Li2TiO2 in P63/mmc
functional: hybrid DFT (HSE06)
HSE06 hole complexity factor: 1.0
HSE06 hole effective mass along the lightest direction: 1.15 m0
largest principal hole effective mass (HSE06): 1.71 m0
minimum vertical separation between the two highest valence bands near the VBM (HSE06): 0.03 eV
assured p-type complexity factor at the HSE06 level: 0.9
assured hole density-of-states effective mass (HSE06): 1.27 m0

cubic Hf3N4 in I-43d, #220
functional: PBEsol, with HSE06's band energies
acoustic-mode share of the resistance to electron transport, to the nearest 5 percent: 10 %
electron transport relaxation time τe: 96 fs
μe (best axis, full e–ph matrix elements): 400 cm² V⁻¹ s⁻¹
thermopower magnitude at an electron density of 10¹⁸ cm⁻³ from the same model: 380 μV/K
electron density-of-states effective mass (HSE06): 0.65 m0
μ(m*_DOS/m0)^(3/2) for electrons: 210 cm² V⁻¹ s⁻¹

O6Sr3W in P21/c, #14, temperature: 300
functional: Boltzmann equation in r²SCAN+U
average lattice thermal conductivity at room temperature (r2SCAN+U): 1.81 W/(m K)
minimum over directions of the lattice thermal conductivity κl at room temperature from Boltzmann transport using r2SCAN with a Hubbard U correction: 1.71 W/(m K)
lattice thermal conductivity anisotropy κ_max/κ_min at room temperature (r2SCAN+U, BTE): 1.15
mean fractional phonon linewidth ⟨Γ/ω⟩ at room temperature from r²SCAN+U: 4.6 %
proportion of κ_lat due to intermode phonon tunnelling at room temperature (Boltzmann transport, r²SCAN+U): 25.11 %

AgNSeTh in P4/nmm, #129
functional: DFT (r2SCAN)
net magnetic moment μ: 0.00 μ_B/atom

Lu2ScO3 in Pmmn, spin-orbit: if heavy
functional: Ziman's formula (on r²SCAN's electron-phonon coupling, with PBEsol's spin-orbit correction)
temperature coefficient of the phonon-limited resistivity at room temperature (r2SCAN, with any spin-orbit correction): 0.413 % per K

AgCu2HfO11Ta3 in C2/c, #15
functional: r²SCAN+U
E_f: -2.61 eV per atom

AgCdGa6Te10 in C2, #5
functional: hybrid DFT (HSE06)
calculated minimum direct energy gap: 1.80 eV

ordered Hf0.125Zr0.875O2 in I-4m2, #119
functional: DFT (r2SCAN)
total (electronic + ionic) dielectric constant: 59.5

Ge2MgNiO6 in R3, #146, temperature: 300
functional: Boltzmann equation in PET-OMat, on a structure that the potential relaxed and DFT didn't
mean lattice thermal conductivity κL at room temperature (BTE, machine learning potential): 11.61 W/(m K)
BTE-calculated κ_latt in the direction of easiest heat flow at room temperature (ML interatomic potential): 12.21 W/(m K)
lattice thermal conductivity along the least conductive direction at room temperature (BTE, machine-learned potential): 10.41 W/(m K)
κph anisotropy ratio (max/min, 300 K, MLFF + BTE): 1.17
average isotopically pure lattice thermal conductivity at room temperature (BTE, machine-learning potential): 11.84 W/(m K)
mean ratio of phonon linewidth to phonon frequency at room temperature from the Boltzmann equation with MLIP force constants: 1.48 %

GeMg2Se3 in Imm2, #44
functional: r²SCAN+rVV10
average volume per atom: 21.1 Å³/atom

ZrRuPo in F-43m
functional: DFT (r2SCAN)
E_f: -0.52 eV per atom

CuHg2GaTe4 in Pmn21, temperature: 300
functional: r²SCAN+rVV10
κL along c at room temperature (r2SCAN-BTE): 1.03 W/(m K)

Hg2PoSe in Pmmn, #59, (012) slab
functional: r²SCAN+rVV10
remark: perhaps lowered by a distortion
surface energy: 0.04 J/m2

Co3Ge2Mn3Si in P-62m, #189, (20-21) slab
functional: DFT (r2SCAN)
surface energy: 1.63 J/m2

AgGaGeP4Si in I-4, #82, carriers: holes, per-atom: 0.1
functional: DFT (r2SCAN)
SC transition temperature (r2SCAN, hole-doped, 0.1 h⁺/atom): 7.8 K
anisotropic Tc at a doping of 0.1 holes per atom (r2SCAN): 8.4 K
r2SCAN electron-phonon coupling constant λ at a doping of 0.1 holes per atom: 0.83
ω_log (r2SCAN, 0.1 holes/atom): 14.4 meV

P3PaSr2 in C2/m, #12
functional: DD-RSH-CAM with spin-orbit coupling
calculated electronic band gap: 1.23 eV

Ag2GeHgS4 in I-42m, #121
functional: hybrid DFT (HSE06)
calculated minimum direct energy gap: 1.23 eV

ZnNb4S8 in F-43m
functional: r²SCAN+rVV10
bulk modulus B: 91 GPa

AlZn3 in Pm-3m, #221
functional: DFT (r2SCAN)
modulus of elasticity in shear: 15 GPa
E: 42 GPa

ordered Cs0.25Na0.75GaSb4 in P21/m, #11
functional: hybrid DFT (HSE06)
calculated minimum direct energy gap: 0.81 eV

Ba2PtIn2As3 in P-6m2, (10-12) surface
functional: r²SCAN+rVV10
surface energy: 0.86 J/m2

C3Sr2 in I-43d, #220
functional: DFT (r2SCAN)
average volume per atom: 18.2 Å³/atom

Ga2GeMnN4 in Pmn21, #31
functional: hybrid DFT (HSE06)
largest atomic magnetic moment: 4.04 μB
spontaneous magnetization: 0.00 T
E(lowest non-FM order) − E(FM): -8 meV per magnetic atom

3R-CNb2S2
functional: DFT (r2SCAN)
average volume per atom: 16.6 Å³/atom
experimental value: volume = 15.76 Å³/atom (diffraction)

MgTe in R-3m, #166, temperature: 900, bands: hse06, carriers: electrons, doping: 19
functional: r²SCAN's bands fitted to HSE06's (with spin-orbit coupling)
input bandgap (HSE06+SOC): 1.45 eV

CuO7Pt2Ti in P-1, #2
functional: r²SCAN+U
modulus of elasticity in shear: 70 GPa
E: 187 GPa

Ba2GaNbO6 in Fm-3m, #225
functional: hybrid DFT (HSE06)
calculated minimum direct energy gap: 4.83 eV

BaNi4 in P-3, #147
functional: DFT-PBEsol
average volume per atom: 19.1 Å³/atom

As2Te2Se in P21/c
functional: r²SCAN+rVV10
modulus of elasticity in shear: 15 GPa
E: 35 GPa

BFO in Pbca, #61
functional: hybrid DFT (HSE06)
calculated electronic band gap: 11.20 eV

cubic BaTiO3 in Pm-3m, gap: HSE06, wavelength: 589, thickness: 500
functional: DFT (r2SCAN)
calculated EP at the smallest direct gap: 0.79 eV

Cd2Co2In3Sc4 in P2/m, #10, (001) slab
functional: DFT (r2SCAN)
work function Φ: 3.85 eV